At the MACE-MPA-0 (machine-learned potential) level, CsRbThSnS4 (P2/m) shows a compression modulus of 34 GPa. At the r2SCAN meta-GGA level, Lu3HfPd4 (#8) (+1.6% uniaxial strain along [001]) shows a d_max from Lu to its first coordination shell of 3.001 Å and an average lateral strain of -0.622 %. When ZnTe (F-43m) is measured, the band gap is 2.2 eV (sphalerite). At the HSE06 hybrid DFT level, ZnTe (F-43m) shows a computed bandgap energy of 2.25 eV. At the PET-OMAD-S (machine-learned potential) level, ordered KI1.5Cl0.5 (#2) shows a cell volume per atom of 43.4 Å³/atom. According to r2SCAN meta-GGA, chalcopyrite ZnSiAs2 has a highest phonon frequency at q = 0 for the cell used in the calculation of 395.8 cm-1. At the rev-vdW-DF2 level, BaSr2CaTe4 (P2/m) (+1% biaxial strain in the (100) plane) shows a cell volume per atom of 37.8 Å³/atom. According to EAM (force field), TiCoPtAl (#119) (remark: doubtful: it relaxed to a cell whose proportions differ from the given one's by over 8%) has a cell volume per atom of 14.7 Å³/atom. According to DFT-LDA, Ni2Al (#140) (at 8 GPa) has a density of states within about 0.2 eV of the Fermi energy of 0.566 states/eV per atom. According to GLLB-SC, ordered Pb2CdS1.5Se1.5 (#12) (+2.25% uniaxial strain along [010], other dimensions held) has a computed smallest direct gap of 1.167 eV. According to r²SCAN+D3(BJ), PdPtNi2Te8 (C2/m) has an average nearest-neighbor distance around Pt (CN = 6) of 2.684 Å and an average nearest-neighbor distance around Pd (CN = 6) of 2.693 Å. According to DFT (PBEsol), ordered Ga0.4Al0.6P0.8As0.2 (#44) (at 2 GPa) has a lowest Γ-point phonon frequency excluding acoustic modes (imaginary reported as negative) of 73.27 cm-1. At the B3LYP level, ordered Mg0.2Cd0.4Hg0.4Te (#160) (remark: doubtful: the k-mesh, or the interpolation on it, may be too coarse) shows a computed smallest direct gap of 1.082 eV. At the MS-B86bl level, InGa2AsP2 (#119) shows a hole effective mass (harmonic mean over directions) of 0.149 mₑ. According to MACE-MPA-0+D3(BJ) (machine-learned potential), RbCl3 (#166) has a c44 of 2.18 GPa, a ν_VRH of 0.396, a longitudinal acoustic velocity (polycrystalline average) of 2.948 km/s, a transverse elastic wave velocity in the polycrystal of 1.226 km/s and an elastic-constant Debye temperature TD of 116.5 K. According to DFT-LDA, VPdNi2Ge2 (#99) (at 15 GPa) has a density of states within about 0.2 eV of the Fermi energy of 0.846 states/eV per atom. According to DFT (PBEsol), AgAlB4 (Immm) has a compression modulus of 184 GPa. According to r2SCAN meta-GGA, Cs4TlCl5 (I4) (+2.4% uniaxial strain along [100]) has a lattice parameter c of 6.942 Å, a crystallographic density Dx of 3.656 g/cm3, a nearest-neighbor distance averaged over all atoms of 3.302 Å, a shortest Tl nearest-neighbour distance of 2.986 Å, a d_max from Tl to its first coordination shell of 3.331 Å and an average lateral strain of -0.668 %. At the rVV10 level, Sb2O3 (P21/c) (-3.6% biaxial strain in the (010) plane, other dimensions held) shows a lowest Γ-point phonon frequency excluding acoustic modes (imaginary reported as negative) of 32.42 cm-1. According to LDA (VWN), TiS2 (#160) has a density of states within about 0.2 eV of the Fermi energy of 0.682 states/eV per atom and an average Fermi velocity of 1.518 10⁵ m/s. Experiment gives TiCu (P4/mmm) a volume of 14.08 Å³/atom (diffraction). According to HSE06 hybrid DFT, δ-TiCu (#123) has a cell volume per atom of 14.3 Å³/atom. At the MS0 level, CaZn3S2Se2 (#160) shows a heat of formation of -0.95 eV/atom. According to TM, Cs3TlIn2O6 (C2/m) (remark: doubtful) has a hole effective mass (harmonic mean over directions) of 1.754 mₑ. At the r2SCAN meta-GGA level, AuSn (P6/mmm) shows a lowest Γ-point phonon frequency excluding acoustic modes (imaginary reported as negative) of -40.35 cm-1. According to r2SCAN meta-GGA, MgSnO3 (#12) has a lowest Γ-point phonon frequency excluding acoustic modes (imaginary reported as negative) of 89.83 cm-1, a mean electronic dielectric constant ε∞ of 3.513 and a static refractive index n(0) averaged over directions of 1.874. According to rVV10, ordered Hf0.5Zr0.5SSe (#12) has a lowest Γ-point phonon frequency excluding acoustic modes (imaginary reported as negative) of 52.73 cm-1. In experiments on unstrained Si3N4 (amorphous), the refractive index is 2.06 (at 436 nm). According to HSE06+BSE, gamma-Si3N4 (#227) (+2.4% uniaxial strain along [001], other dimensions held) has a RI at 589 nm (incl. excitons) of 2.277. According to PET-MAD-S 1.6 (machine-learned potential), W2Rh2CuAl3 (#99) has a lowest Γ-point phonon frequency excluding acoustic modes (imaginary reported as negative) of 107.9 cm-1. According to DFT-LDA, PdAuIn2 (#164) (remark: without LO-TO splitting) has a highest Γ-point phonon frequency of 203 cm-1. At the r2SCAN meta-GGA level, CuSnSbTe (R3m) shows a lowest Γ-point phonon frequency excluding acoustic modes (imaginary reported as negative) of 35.77 cm-1. According to DFT (PBEsol), Lu2SiO5 (#15) (remark: without LO-TO splitting) has a highest Γ-point phonon frequency of 797 cm-1. At the DFT (PBEsol) level, Ca2AgCuP2 (P-6m2) shows a density of states within about 0.2 eV of the Fermi energy of 0.150 states/eV per atom, a Hill shear modulus of 44.58 GPa, a Hill Young's modulus EH of 111.5 GPa, a c11 of 174.8 GPa, a c12 of 67.22 GPa and a c13 of 37.41 GPa. At the r2SCAN meta-GGA level, La4NiPt3Si4 (C2) shows a density of states within about 0.4 eV of the Fermi energy of 0.637 states/eV per atom.